Computed values

According to r2SCAN+rVV10, the (100) surface of Ag3SbS4 [C2] has an IP of 5.80 eV.
According to r2SCAN, Lu$_{3}$Co [Pnma] has a mean atomic volume of 23.1 A^3/atom.
At the r2SCAN level, Ni$_{12}$Cu$_{2}$Al$_{13}$Ge$_{2}$ [P4/m] shows a r²SCAN adsorption energy of Cl of -1.46 eV.
At the HSE06 with spin-orbit coupling level, sodium bismuth sulfide [I4$_{1}$/amd] shows a theoretical band-gap energy of 0.25 eV. In the lab, NaBiS2 (alloy, Fm-3m) shows a band gap of 1.4 eV (nanostructure, optical absorption).
According to r2SCAN, CaNi$_{2}$Ga$_{2}$(105) surface [I4/mmm] has a surface energy γ of 1.18 J/m2.
According to r2SCAN+rVV10, thallium magnesium fluoride(10$\bar{1}$0) surface [P6$_{3}$/mmc] (remark: from the mean of two faces 0.5 eV apart) has a semilocal EA of 1.73 eV and a semi-local DFT ionization potential (IP) of 6.80 eV.
At the r2SCAN level, Ba2C20F3 [Pmmm] shows a density of 2.91 g/cm³, a formation energy with respect to competing phases of 51 meV/atom, an E$_{coh}$ of 7.08 eV atom⁻¹ and a total DOS at the Fermi energy of 0.08 per eV per atom.
According to HSE06 with spin-orbit coupling where it matters, at 300 K, BaSr2Sn2O7 [P42/mnm] (carriers: electrons) has a HSE06 electron DOS mass of 0.38 m₀.